Calculated properties

formula	space group	system	functional	remark	result	lab value
VTaO4	Cmc21	-	PBE+U	-	theoretical band gap 2.66 eV	-
iridium mercury nitride (Ir3HgN)	No. 221	-	DFT (PBE)	-	density of states within about 0.2 eV of the Fermi energy 0.854 states/eV per atom	-
Lu3Pt2PdBi3	Imm2	-	DFT (PBE)	-	average volume per atom 25.0 A^3/atom	-
BCT-ZnO	-	-	DFT (LDA)	-	average volume per atom 12.0 A^3/atom	ZnO (P63mc): volume = 11.90 Å³/atom (293 K, diffraction)
cubic BaTiO3	No. 221	+1% isotropic strain within the (001) plane	PBEsol+U	doubtful	harmonic average of the effective mass of holes over crystal directions 1.091 m_e	-
hafnium zirconium oxide (HfZrO4)	No. 65	-	MACE-MPA-0 (machine-learned potential)	-	structural energy difference relative to the P21 form 34.40 meV/atom	-
intermetallic MoRu	No. 123	-	DFT (PBEsol)	-	average volume per atom 14.3 A^3/atom	-
wurtzite MgO	P63mc	+2% biaxial strain in the (11-20) plane	PBE0@PBE	-	theoretical band gap 5.75 eV	unstrained MgO (phase not stated): band gap = 7.8 eV (bulk value, approximate)